| Compound | Space group | System | Functional | Remark | Result | experimental value |
|---|---|---|---|---|---|---|
| As4 In2 Pb1 Zn1 | I4̄2m | - | PET-OMat-S (machine-learned potential) | - | lowest optical phonon at the zone centre (negative if imaginary) 50.27 cm⁻¹ | - |
| ThSnSe3 | P21/m | - | hybrid DFT (HSE06) | - | calculated band gap 1.37 eV | - |
| ordered Cs₀.₅K₀.₅CaBi | P4mm | - | DFT (r2SCAN) | - | onset of strong absorption (10 per μm) 2.218 eV; reflectance at 589 nm 29.85 %; refractive index at 589 nm 3.377; extinction coefficient at 589 nm 0.312; refractive index at 193 nm 0.897; extinction coefficient at 193 nm 1.189 | - |
| C₅₀H₆₀N₄S₂ | P1̄ | at p = 2 GPa | HSE06+D3(BJ) | doubtful: the cell isn't fully relaxed | lowest optical phonon at the zone centre (negative if imaginary) 37.72 cm⁻¹ | - |
| O3 Ru1 Ti1 | R3̄m | - | PET-OMat-S (machine-learned potential) | - | volume 11.2 Å³/atom | - |
| Ag1 Al5 Co2 Ni2 | P2/m | at p = 4 GPa | DFT (r2SCAN) | - | longest distance from Al to its first shell of neighbours 3.089 Å; change in volume -2.258 % | - |
| La2 Rh1 | R3̄m | - | DFT-PBEsol | - | volume 29.7 Å³/atom | - |
| B1 N4 Sb1 Si1 | R3 | - | hybrid DFT (HSE06) | - | mean electron mass 0.65 m_e | - |
| Bi2 O8 Ru1 Ti1 | Amm2 | - | DFT (LDA) | - | density of states within about 0.4 eV of the Fermi level 0.382 states/eV per atom | - |
| Pt4 S1 | P4̄2₁c | - | DFT (LDA) | doubtful: it includes the strain energy of another functional's geometry | energy of formation 0.06 eV/atom | - |
| Pt5AlGe | P4/mmm | - | r2SCAN+SOC | - | density of states within about 0.2 eV of the Fermi level 0.449 states/eV per atom | - |
| alpha-silver antimony sulfide | C2/c | under biaxial strain of +2.4% in the (100) plane | DFT-PBEsol | - | energy relative to the unstrained cell 3.183 meV/atom; mean in-plane stress, positive in tension 0.962 GPa | - |
| Zr2MnZn | P4/mmm | - | DFT (LDA) | - | density of states within about 0.2 eV of the Fermi level 0.766 states/eV per atom; mean Fermi velocity 3.526 10⁵ m/s | - |
| Hf1 Mo1 O8 Ti1 Zr1 | P222 | under uniaxial strain of -0.8% in the [010] direction | hybrid DFT (HSE06) | - | lattice constant a 4.928 Å; lattice constant b 5.018 Å; lattice constant c 5.079 Å; density 7.158 g/cm³; mean distance to the nearest neighbour 1.952 Å; shortest distance from O to its first shell of neighbours 1.864 Å | - |
| Ba3AlO4F | I4/mcm | - | DFT-PBEsol | - | energy of formation -3.01 eV/atom | - |
| Cd1 Cu2 S2 Se2 Sn1 | Amm2 | - | PET-MAD-S 1.6 (machine-learned potential) | - | transverse speed of sound in a polycrystal 2.050 km/s; elastic Debye temperature 241.6 K | - |
| TiNi4 | R-3m | - | DFT (r2SCAN) | - | bulk modulus 179 GPa | - |
| LiIrNiGa | F-43m | - | PET-OMat-S (machine-learned potential) | - | lowest optical phonon at the zone centre (negative if imaginary) 166.3 cm⁻¹ | - |
| GaBN2 | P3m1 | -1% biaxial strain in the (0001) plane | MACE-MPA-0 (machine-learned potential) | - | volume 8.6 Å³/atom | - |
| Al5 Pd3 Ru3 Sn1 | Cmm2 | under biaxial strain of -0.5% in the (001) plane | TASK | - | density of states within about 0.4 eV of the Fermi level 0.216 states/eV per atom | - |
| NTe | Cmcm | started as P21/c | DFT (LDA) | - | volume 17.9 Å³/atom | - |
| hexagonal beryllium nitride | - | under biaxial strain of +3% in the (0001) plane | PET-OMAD-S (machine-learned potential) | - | volume 7.1 Å³/atom | unstrained Be3N2 (Ia-3): volume 6.75 Å³/atom (diffraction) |
| Ag1 Bi3 Ca2 Ni4 | P4̄m2 | - | DFT (r2SCAN) | - | density of states within about 0.2 eV of the Fermi level 0.536 states/eV per atom | - |
| Pd3 Sn7 | Im3̄m | - | MS2 | doubtful: it includes the strain energy of another functional's geometry | energy of formation -0.35 eV/atom | - |
| As2 Ca2 O10 U1 | C2/m | - | hybrid DFT (HSE06) | - | calculated smallest direct gap 4.117 eV | - |
| AgAlS2 | Ama2 | - | DFT (r2SCAN) | - | volume 21.3 Å³/atom | AgAlS2 (P3m1): volume 18.14 Å³/atom (diffraction) |
| Cl3 Cs1 I1 In2 Tl1 | P1 | P1 chemical order, 45% hetero-pairs | DFT (r2SCAN) | - | mean electron mass 0.93 m_e | - |
| Ag1 Ga1 Ge1 Se4 | I4̄ | - | DFT-PBEsol | - | bulk modulus 36 GPa | - |
| calcium peroxide | I4/mmm | at p = 12 GPa | DD-RSH-CAM | - | calculated band gap 6.88 eV | - |
| Ru8 V1 | I4/mmm | - | DFT (LDA) | - | density of states within about 0.2 eV of the Fermi level 1.194 states/eV per atom | - |
| Ba1 Ir1 Pt1 Se6 | P312 | - | DFT (LDA) | doubtful: it includes the strain energy of another functional's geometry | energy of formation -0.43 eV/atom | - |
| Mg2Ti4CN | P-3m1 | -3% uniaxial strain along [0001], other dimensions held | rMS-RPBEl | - | density of states within about 0.2 eV of the Fermi level 0.622 states/eV per atom; energy relative to the unstrained cell 9.088 meV/atom; uniaxial stress, positive in tension -6.460 GPa | - |